Calculated properties

optB88-vdW gives MoCu5 in P-62m a density of states within about 0.2 eV of the Fermi level of 0.537 states/eV per atom.
hybrid DFT (HSE06) gives AlMo in Pmma a calculated band gap of 0.00 eV.
HSE12 gives AlCoLa<sub>2</sub>O<sub>6</sub> in R-3 a calculated band gap of 4.78 eV.
DD-r²SCANH predicts that Br<sub>2</sub>Sn in Pnma (+3% uniaxial strain along [001]) has a calculated smallest direct gap of 3.565 eV. Experiment gives unstrained Br2Sn (Pnma) a band gap of 3.4 eV (powder, 300 K, diffuse reflectance).
DFT (r2SCAN) predicts that rhodochrosite (MnCO3) in R-3c has a largest spin moment on one atom of 4.563 μB. When MnCO3 (R-3c) is measured, the ordered moment is 5 μB (calcite, for Mn).
r²SCAN-L gives ordered Hf<sub>0.5</sub>Ti<sub>0.5</sub>ZrNiSi<sub>3</sub> in Cm (remark: doubtful: it includes the strain energy of another functional's geometry) a formation energy of -0.38 eV per atom.
DFT (r2SCAN) gives Fe<sub>5</sub>Pb in P4/mmm a density of states within about 0.2 eV of the Fermi level of 0.765 states/eV per atom, a spin polarisation near the Fermi level of -59.58 %, a shear modulus (Hill average) of 29.59 GPa, a Young's modulus (Hill average) of 80.50 GPa, an elastic constant C11 of 162.3 GPa and an elastic constant C12 of 103.3 GPa.
GW (G0W0 from LDA) predicts that ordered In<sub>0.25</sub>Al<sub>0.75</sub>P in Amm2 (+2% biaxial strain in the (100) plane, other dimensions held) has a calculated smallest direct gap of 2.147 eV.
MACE-MPA-0 (machine-learned potential) predicts that Hf<sub>2</sub>O<sub>9</sub>Pb<sub>3</sub>Ta in P-3m1 has a formation energy of -2.57 eV per atom.
MACE-MPA-0 (machine-learned potential) predicts that CuDyGe<sub>2</sub>Ni in I-4m2 (remark: without LO-TO splitting) has a highest zone-center phonon of 228 cm⁻¹.
rev-vdW-DF2 predicts that SSe<sub>2</sub>SnTeW in P3m1 has a density of 7.331 g/cm³, a mean distance to the nearest neighbour of 2.671 Å, a lattice constant a of 3.550 Å, a lattice constant c of 25.74 Å and a mean distance from the Sn site to its 6 nearest neighbours of 2.673 Å.
rVV10 gives C<sub>2</sub>H<sub>3</sub>InClN in P2<sub>1</sub>/m (at 0.5 GPa) a volume of 15.0 Å³ per atom.
PET-OMat-S (machine-learned potential) gives Al<sub>6</sub>CaSc in P4/mmm a volume of 18.5 Å³ per atom.
hybrid DFT (HSE06) predicts that CsPo in Pbam (+3% biaxial strain in the (001) plane, other dimensions held) has a calculated smallest direct gap of 1.349 eV, an energy relative to the unstrained cell of 4.444 meV/atom and a mean in-plane stress, positive in tension of 0.506 GPa.
DFT-PBEsol gives thortveitite-type In<sub>2</sub>O<sub>7</sub>Si<sub>2</sub> (at 3 GPa) an electron effective mass of 0.36 electron masses.
DFT-PBEsol predicts that AlRu<sub>7</sub> in I4/mmm has a density of 11.30 g/cm³, a mean distance to the nearest neighbour of 2.611 Å, a lattice constant a of 3.750 Å, a lattice constant c of 15.35 Å and a mean distance from the Ru site to its 12 nearest neighbours of 2.671 Å.